{"formula": "Ti2SiGe", "sg": "Pmmm", "case": "(001)-plane biaxial strain: +1%", "xc": "rev-vdW-DF2", "density of states within about 0.2 eV of the Fermi level [states/eV per atom]": 0.589, "energy relative to the unstrained cell [meV/atom]": 1.464, "mean in-plane stress, positive in tension [GPa]": 1.478}
{"formula": "CrW2CN2", "sg": "Imm2", "xc": "DFT-LDA", "remark": "not the ground state", "density of states within about 0.2 eV of the Fermi level [states/eV per atom]": 0.526, "spin polarisation near the Fermi level [%]": 25.95, "largest spin moment on one atom [μB]": 2.104}
{"formula": "WMoN2", "sg": "P-3m1", "xc": "revTPSS", "density of states within about 0.2 eV of the Fermi level [states/eV per atom]": 0.427, "mean Fermi velocity [10⁵ m/s]": 7.482}
{"formula": "tin cadmium titanium telluride SnCdTiTe4", "sg": "R3m", "xc": "vdW-DF-C09", "density of states within about 0.2 eV of the Fermi level [states/eV per atom]": 0.503, "spin polarisation near the Fermi level [%]": 59.45, "largest spin moment on one atom [μB]": 0.421}
{"formula": "AgCd", "sg": "Pm-3m", "xc": "PBEsol+D3(BJ)", "density of states within about 0.2 eV of the Fermi level [states/eV per atom]": 0.245, "mean Fermi velocity [10⁵ m/s]": 15.31, "shear modulus (Hill average) [GPa]": 25.72, "Young's modulus (Hill average) [GPa]": 71.76, "elastic constant C11 [GPa]": 118.0, "elastic constant C12 [GPa]": 111.5}
{"formula": "Pd6GeSi2", "sg": "P-6", "case": "-1% axial strain in the [0001] direction", "xc": "r2SCAN meta-GGA", "remark": "doubtful: the k-mesh, or the interpolation on it, may be too coarse", "density of states within about 0.2 eV of the Fermi level [states/eV per atom]": 0.203}
{"formula": "InSn", "sg": "Cmme", "case": "-4.5% biaxial strain in the (100) plane, other dimensions held", "xc": "DFT (PBEsol)", "density of states within about 0.2 eV of the Fermi level [states/eV per atom]": 0.475, "mean Fermi velocity [10⁵ m/s]": 10.65}
{"formula": "beta-FeB", "sg": "Pnma", "case": "+1.2% biaxial strain in the (100) plane", "measured": "unstrained FeB (Pnma): ordered moment 1.1 μB (for Fe, 4 K, magnetisation)", "xc": "DFT (PBE)", "density of states within about 0.2 eV of the Fermi level [states/eV per atom]": 0.832, "spin polarisation near the Fermi level [%]": -72.99, "largest spin moment on one atom [μB]": 1.208, "energy relative to the unstrained cell [meV/atom]": 2.955, "mean in-plane stress, positive in tension [GPa]": 4.905}